Computed values

[PBEsol] Ir: DOS within ~0.2 eV of EF = 0.891 states/eV per atom, mean Fermi velocity ⟨vF⟩ = 8.081 10⁵ m/s
[PBEsol] NaAgH2O2 (Pma2, no. 28), (010) biaxial strain, ε∥ = +2.4%, ε⊥ = 0: E_strain = 1.983 meV atom⁻¹, average in-plane stress (σxx + σyy)/2 (tensile > 0) = 1.583 GPa
[PBE] InAg7O4 (C2/m, no. 12): mean atomic volume = 19.3 Å³/atom
[PBE] ZnSnN2 (R3m, no. 160), +0.75% (11-20) biaxial strain: mean atomic volume = 14.2 Å³/atom
[AM05] Mg3Cu2P2S (P4/mmm, no. 123): DOS within ~0.2 eV of EF = 0.412 states/eV per atom
[PBE] WHfCAl (R3m, no. 160): mean atomic volume = 15.0 Å³/atom
[r2SCAN] HfRu2NiSi4 (Pm): mean atomic volume = 14.3 Å³/atom
[MACE-MPA-0 (machine-learned potential)] CaZrB4C4 (P4/m, no. 83) (remark: without LO-TO splitting): highest phonon wavenumber at q = 0 (without LO–TO splitting) = 1340 cm^-1
[PBEsol] GeSi2N4 (Pm), -2.4% biaxial strain in the (100) plane (remark: doubtful): hole conductivity effective mass (directional harmonic mean) = 1.484 m_0
[SevenNet-0+D3(BJ) (machine-learned potential)] SiO2 (P6322, no. 182): mean atomic volume = 15.7 Å³/atom [experiment: SiO2 (P3121): volume = 12.62 Å³/atom (diffraction)]
[PBE] stannite-type Cu2ZnGeSe4, 4 GPa: a-axis lattice constant = 5.549 angstrom, lattice parameter c = 11.10 angstrom, theoretical density = 5.647 g/cm³, ⟨dNN⟩ = 2.387 angstrom, shortest Zn nearest-neighbour distance = 2.459 angstrom, maximum distance from Zn to its first-shell neighbors = 2.459 angstrom [experiment: Cu2ZnGeSe4 (stannite, I-42m) at ambient pressure: a = 5.62, c = 11.06 Å; Cu2ZnGeSe4 (tetragonal stannite, I-42m) at ambient pressure: density = 5.5 g/cm³ (observed)]
[LDA] GaAlAsSb (P3m1, no. 156): mean atomic volume = 25.0 Å³/atom
[PBE] SiC (Imm2, no. 44) (remark: doubtful): DOS within ~0.2 eV of EF = 0.232 states/eV per atom
[PBEsol] ordered Ta1.5Nb1.5In (Pmm2, no. 25): DOS within ~0.2 eV of EF = 1.464 states/eV per atom
[optB88-vdW] GaB2As3 (P3m1, no. 156): theoretical lowest direct band-gap energy E_dir = 0.551 eV
[PET-OMat-S+D3(BJ) (machine-learned potential)] CdCl2-type NiCl2, (0001) biaxial strain, ε∥ = -3%, ε⊥ = 0: wavenumber of the lowest-lying optical phonon at the Brillouin zone centre (negative if imaginary) = 180.1 cm^-1
[HSE06] MgMnS2 (C2/m, no. 12): theoretical Eg = 3.04 eV
[HSE06@PBE] GaAs: theoretical Eg = 0.83 eV [experiment: band gap = 1.42 eV (cubic, direct)]
[PBE] CuAu-ordered InGaSb2 (P-4m2): mean atomic volume = 33.1 Å³/atom
[LDA] NbW2MoS8 (P3m1, no. 156), -1.5% (0001) biaxial strain: theoretical Eg = 0.00 eV
[revPBE+D3(BJ)] hcp Au (P63/mmc): DOS within ~0.2 eV of EF = 0.294 states/eV per atom, mean Fermi velocity ⟨vF⟩ = 13.07 10⁵ m/s
[SCAN] Ba2FeNiO6 (P4/mmm, no. 123): total magnetic moment per atom = 0.52 μB/atom
[PBE] NbZrO4 (P-4m2, no. 115): mean atomic volume = 11.1 Å³/atom
[PBEsol] LiNbO3-type LiTaO3, uniaxial strain ∥ [11-20]: +2%, transverse dimensions constant: conduction-band effective mass = 0.82 m_0
[LAK] Ba2CeMoS6 (P4/mmm, no. 123) (remark: doubtful): spin polarisation in the vicinity of the Fermi level = 99.48 %, maximum local spin moment = 1.650 μ_B
[PBEsol] Ga5Bi (R-3m, no. 166): DOS within ~0.2 eV of EF = 0.419 states/eV per atom
[r2SCAN] CsCuO (I4/mmm, no. 139): ΔHf = -1.09 eV/atom
[HSE06@PBE] Ga3P2As (P3m1, no. 156), shear strain of +1.8% between the [1-100] and [0001] directions: theoretical Eg = 1.96 eV
[rigid-ion Morse (force field)] Ba3TiO5 (I4/mcm, no. 140), -1% (110) biaxial strain: mean atomic volume = 17.8 Å³/atom
[PBE+D3(BJ)] TlGaSeTe (R3m), +1.2% shear strain between [1-100] and [0001]: E_strain = 0.200 meV atom⁻¹, shear stress component = 0.180 GPa
[rev-vdW-DF2] Pb4S2SeTe (Pmm2, no. 25), 1 GPa: theoretical Eg = 0.17 eV
[PBEsol] Cd3ZnSe4 (P3m1), -2.25% biaxial strain in the (0001) plane, other dimensions held: hole conductivity effective mass (directional harmonic mean) = 0.180 m_0, E_strain = 11.49 meV atom⁻¹, average in-plane stress (σxx + σyy)/2 (tensile > 0) = -2.938 GPa